| Compound | Space group | Case | Functional | Result | measured |
|---|---|---|---|---|---|
| Si3Ge | P-4m2 | - | GW (G0W0@PBE) | theoretical E_g (direct) 1.180 eV | - |
| Ba2ZrPbO6 | Fm-3m | under biaxial strain of +2% in the (111) plane | PBEsol | energy relative to the unstrained structure 8.914 meV atom⁻¹; average in-plane stress (tensile positive) 4.881 GPa | - |
| Hf2ZrSe4Te2 | C2/m | - | PBEsol | near-Fermi-level density of states (DOS, window half-width ≈ 0.2 eV) 0.192 states/eV per atom | - |
| Pt6TeSe5 | R32 | - | PBE | E_f -0.1 eV/atom | - |
| CuBiO2 | Pnma | - | MACE-MPA-0 (machine-learned potential) | volume 15 Å³/atom | - |
| Fe7NiB4 | Amm2 | - | PBE | lattice parameter along the a axis 4.227 Å; b-axis length 7.124 Å; lattice parameter c 7.160 Å; density ρ 7.591 g/cc; nearest-neighbor distance averaged over all atoms 2.119 Å; shortest Fe–neighbor distance in the first coordination shell 2.140 Å | - |
| Cd2Hg2ZnSe5 | Imm2 | - | PET-OMat-S (machine-learned potential) | min. optical phonon freq. at Γ (imag. as negative) 22.73 cm^-1 | - |
| W3Ti2Al4 | C222 | - | MACE-MPA-0 (machine-learned potential) | min. optical phonon freq. at Γ (imag. as negative) -61.66 cm^-1 | - |
| Zr2SnMoSe8 | P2/m | - | SCAN | near-Fermi-level density of states (DOS, window half-width ≈ 0.4 eV) 0.330 states/eV per atom | - |
| Ga2AlN3 | I-4m2 | - | MACE-MPA-0 (machine-learned potential) | bulk modulus 161 GPa | - |
| Cd2HgS2Se | P3m1 | under biaxial strain of +1.6% in the (0001) plane | HSE06@PBE | theoretical energy band gap 0.9 eV | - |
| wurtzite ZnO | P63mc | +1.2% uniaxial strain along [0001] | CHGNet 0.3.0 (machine-learned potential) | volume 12 Å³/atom | unstrained ZnO (P63mc): volume 11.90 Å³/atom (293 K, diffraction) |